Calculated properties

| crystal | symmetry | case | experiment | functional | remark | result |
|---|---|---|---|---|---|---|
| Ba3Ge2B6O16 | P-1, no. 2 | - | - | DFT (r2SCAN) | - | magnetic moment 0.00 μB per atom |
| Fe3Co4Ge | P4/mmm, no. 123 | - | - | DFT (r2SCAN) | - | crystal density 8.56 g cm⁻³; decomposition energy (negative if stable) 6 meV atom⁻¹; atomisation energy per atom 4.80 eV/atom; density of states at the Fermi level 0.24 per eV per atom |
| Cu5Ge (11-20) | R32, no. 155 | - | - | DFT (r2SCAN) | - | surface energy σ 1.19 J/m² |
| Sr3LuIrO6 | R-3c | - | - | r2SCAN with the gap of HSE06, with independent particles | - | extinction coefficient k of the film at 248 nm 0.29; film n at 248 nm 2.24 |
| ordered Ga0.25Al0.75N | Pm, no. 6 | - | - | hybrid DFT (HSE06) | - | Nv*K* for holes (HSE06) 1.7; HSE06 hole effective mass along the lightest direction 1.45 m_0; largest eigenvalue of the HSE06 hole effective mass tensor 3.18 m_0; minimum vertical separation between the two highest valence bands near the VBM (HSE06) 0.01 eV; assured p-type complexity factor at the HSE06 level 1.7; assured HSE06 hole DOS effective mass 2.50 m_0 |
| MgSnAsP (22-3) | Cc, no. 9 | - | - | r2SCAN+rVV10 | - | surface energy σ 0.86 J/m² |
| KPaO3 (100) | Pm-3m, no. 221 | - | - | DFT (r2SCAN) | - | valence band maximum below the vacuum level 4.49 eV |
| Ba3In2P4 | C2/c, no. 15 | - | - | hybrid DFT (HSE06) | - | a-axis lattice thermal conductivity at room temperature (BTE, HSE06) 1.34 W m⁻¹ K⁻¹; HSE06 phonon thermal conductivity in the b direction at room temperature from Boltzmann transport theory 1.29 W m⁻¹ K⁻¹; lattice thermal conductivity along the c axis at room temperature (BTE, HSE06) 1.15 W m⁻¹ K⁻¹; thermal-conductivity-weighted median phonon mean free path at room temperature from HSE06 BTE calculations 41.2 nm; average isotopically pure lattice thermal conductivity at room temperature (BTE, HSE06) 1.26 W m⁻¹ K⁻¹; relative contribution of four-phonon processes to the scattering of heat-carrying modes at room temperature, from the Boltzmann transport equation with HSE06 12.6 % |
| GaTiO3 | P-31m, no. 162 | - | - | DFT (r2SCAN) | - | G 54 GPa; modulus of elasticity 143 GPa |
| CdGa5O8 | F-43m, no. 216 | - | - | DFT (r2SCAN) | - | ΔEf -1.83 eV/atom |
| AcAu3 | P63/mmc, no. 194 | - | - | DFT (r2SCAN) | - | ΔEf -0.76 eV/atom |
| K2CdO2 | Pbcn | - | volume = 19.20 Å³/atom (diffraction) | DFT (r2SCAN) | - | V/N 19.1 Å3/atom |
| MoOs3 | P63/mmc | - | - | DFT (r2SCAN) | - | V/N 14.4 Å3/atom |
| SrHfO3 | Pnma | - | density = 7.6 g/cm³ (orthorhombic perovskite); SrHfO3 (Pnma): band gap = 6.1 eV (film, spectroscopic ellipsometry) | hybrid DFT (HSE06) | - | calculated minimum direct energy gap 5.86 eV; crystal density 7.64 g cm⁻³; decomposition energy (negative if stable) -46 meV atom⁻¹ |
| SrIn2As2 | P63/mmc, no. 194 | - | - | r2SCAN+rVV10 | - | Λ at κ_cum/κL = 0.5 (r2SCAN phonon BTE, 300 K) 37.1 nm; four-phonon scattering fraction for heat-carrying modes at room temperature from the Boltzmann transport equation with r2SCAN 7.0 %; increase in lattice thermal conductivity on isotopic purification at room temperature (dispersion-corrected r2SCAN) 0.21 % |
| CuGaTeO6 | P42nm, no. 102 | temperature: 300 | - | Boltzmann equation in r2SCAN+U | without scattering by spins | orientation-averaged phonon thermal conductivity at room temperature from r²SCAN+U Boltzmann transport calculations 23.69 W m⁻¹ K⁻¹; r2SCAN+U phonon thermal conductivity at room temperature in the direction of poorest heat conduction 21.47 W m⁻¹ K⁻¹; maximum-to-minimum directional phonon thermal conductivity ratio at room temperature from r²SCAN+U 1.31 |
| MgCdSe2 | P-4m2 | - | - | DD-r2SCANH with spin-orbit coupling | - | calculated band gap 2.97 eV |
| perovskite CaMnO3 | Pnma, no. 62 | temperature: 300 | thermal conductivity = 4.15 W/(m K) (295 K) | Boltzmann equation in the hybrid HSE06 | without scattering by spins | HSE06 lattice thermal conductivity κ_lat at room temperature, averaged over x, y and z 8.85 W m⁻¹ K⁻¹; phonon thermal conductivity κph in the direction where it is lowest, from the Boltzmann equation with HSE06 at room temperature 8.48 W m⁻¹ K⁻¹; max-to-min anisotropy ratio of the phonon thermal conductivity at room temperature from HSE06 BTE calculations 1.08 |
| Hf3AlO | Cmcm, no. 63 | - | - | DFT (r2SCAN) | - | hyperbolic bandwidth 0.00 eV; chroma 2; L* colour parameter 74.9; a* value -1; b* component in CIE L*a*b* color space 2; minimum plasma energy over polarizations 2.34 eV |
| Mn6FeCo | P4/mmm, no. 123 | - | - | DFT (r2SCAN) | - | maximum on-site magnetic moment 3.58 μ_B; μ0M 1.01 T; magnitude of the spin polarization at the Fermi level 31 %; FM stabilisation energy against the most favourable competing order -183 meV per magnetic atom |
| Y2CdN | Cmcm, no. 63 | - | - | r2SCAN, Reuss's bound at 300 K | - | bulk modulus in the Reuss approximation at room temperature from the r2SCAN meta-GGA 81.7 GPa |
| Ca2YRuO6 | Pc | - | - | time-dependent r2SCAN | - | main EELS peak energy (TDDFT) 37.0 eV |
| BaPo | Fm-3m | - | - | DFT (r2SCAN) | - | electron-phonon coupling strength calculated with r2SCAN at a hole concentration of 0.1 per atom 0.15; r2SCAN ωln for hole doping of 0.1 per atom 5.7 meV; superconducting Tc from an anisotropic r2SCAN calculation at a hole concentration of 0.1 per atom 0.0 K; r2SCAN superconducting transition temperature at a doping of 0.1 holes per atom 0.0 K |
| Hf4ZrC5 | I4/m | - | - | DFT (r2SCAN) | - | G 189 GPa; modulus of elasticity 451 GPa |